{"compound": "Zr3Pt3Ge2C", "space_group": "No. 119", "method": "rev-vdW-DF2", "mh* (harmonic average over directions) [m_e]": 0.272}
{"compound": "MgSiPAs", "space_group": "No. 24", "method": "r2SCAN", "lowest zone-center optical phonon frequency (negative if imaginary) [1/cm]": 103.7, "relative permittivity εr (electronic contribution, averaged over directions)": 8.195, "directionally averaged long-wavelength refractive index": 2.863}
{"compound": "Zr3GeO8", "space_group": "P-43m", "method": "PBEsol", "remark": "without LO-TO splitting", "ω_max(Γ) [1/cm]": 727}
{"compound": "BiSbO4", "space_group": "No. 88", "experimental value": "BiSbO4 (C2/c): static permittivity 20.1 (powder, dielectric measurement at 1 MHz)", "method": "PBEsol", "remark": "doubtful: two programs disagree under PBEsol", "total (electronic + ionic) dielectric constant": 34.8}
{"compound": "Li5PS", "space_group": "No. 123", "method": "PBEsol+D3(BJ)", "relative permittivity εr (electronic contribution, averaged over directions)": 5.776, "directionally averaged long-wavelength refractive index": 2.403, "signed birefringence (nε − nω)": -0.013}
{"compound": "VRhGe", "space_group": "No. 216", "method": "PBEsol", "remark": "without LO-TO splitting", "ω_max(Γ) [1/cm]": 260}
{"compound": "Pb2GeSeTe2", "space_group": "No. 44", "system": "on the lattice of Pb2SnSeTe2", "method": "PBEsol", "computed VBM–CBM gap [eV]": 0.51}
{"compound": "delafossite YCuO2", "space_group": "No. 166", "system": "+1.6% biaxial strain in the (0001) plane", "experimental value": "unstrained YCuO2 (phase not stated): optical gap 3.5 eV", "method": "B3LYP", "computed VBM–CBM gap [eV]": 4.41}